{"formula": "chalcopyrite AgGaSe2", "sg": "I-42d", "case": "+2.25% shear strain between [001] and [110]", "lab value": "unstrained AgGaSe2 (chalcopyrite, I-42d): band gap 1.8 eV (298 K, direct)", "xc": "WC", "theoretical minimum direct band gap [eV]": 0.397}
{"formula": "Cu2In2Se2TeS", "sg": "P1", "xc": "HSE06", "theoretical minimum direct band gap [eV]": 0.874}
{"formula": "alpha-Zn3P2", "sg": "P4_2/nmc", "lab value": "band gap 1.5 eV (tetragonal, direct)", "xc": "evGW0@r2SCAN", "theoretical minimum direct band gap [eV]": 1.062}
{"formula": "perovskite MgGeO3", "lab value": "MgGeO3 (Pbca): optical gap 5.68 eV (polycrystal, 295 K, diffuse reflectance)", "xc": "GW (G0W0 from r2SCAN)", "theoretical minimum direct band gap [eV]": 5.747, "50th-percentile optical transition energy [eV]": 13.49}
{"formula": "Cu2HgGeSe3Te", "sg": "Cm", "case": "+3.6% uniaxial strain along [010]", "xc": "HSE06", "remark": "doubtful", "theoretical minimum direct band gap [eV]": 0.284}
{"formula": "C7H8Se", "sg": "P2_1", "case": "at 1 GPa", "xc": "HSE06+D3(BJ)", "theoretical minimum direct band gap [eV]": 4.064}
{"formula": "NaCuC2", "sg": "P4/mmm", "xc": "HSE06", "theoretical minimum direct band gap [eV]": 2.344, "50th-percentile optical transition energy [eV]": 6.633}
{"formula": "ZnAl2SnN4", "sg": "Pm", "xc": "HISS", "theoretical minimum direct band gap [eV]": 3.110, "harmonic average of the effective mass of holes over crystal directions [m_e]": 0.739}
{"formula": "chalcopyrite CuInTe2", "case": "+2% biaxial strain in the (001) plane", "lab value": "unstrained CuInTe2 (chalcopyrite, I-42d): band gap 0.95 eV (298 K)", "xc": "HSE06", "theoretical minimum direct band gap [eV]": 0.930}
{"formula": "Ga6As3P2Sb", "sg": "Cm", "case": "+3% uniaxial strain along [001], other dimensions held", "xc": "LC-ωPBE", "theoretical minimum direct band gap [eV]": 5.136, "50th-percentile optical transition energy [eV]": 8.928}
{"formula": "C5H4N2S2", "sg": "P2_1/m", "xc": "r2SCANh", "theoretical minimum direct band gap [eV]": 1.435}
{"formula": "In2Ga2AlSb5", "sg": "C222_1", "case": "+1% biaxial strain in the (001) plane", "xc": "SCAN0", "theoretical minimum direct band gap [eV]": 1.079}